C3H3O3N3 (C2/c): theory against experiment

Volume. Measurements give 9.82 Å³/atom (diffraction) and 10.08 Å³/atom (293 K, diffraction). Calculations give 9.51 Å³/atom with r2SCAN+rVV10.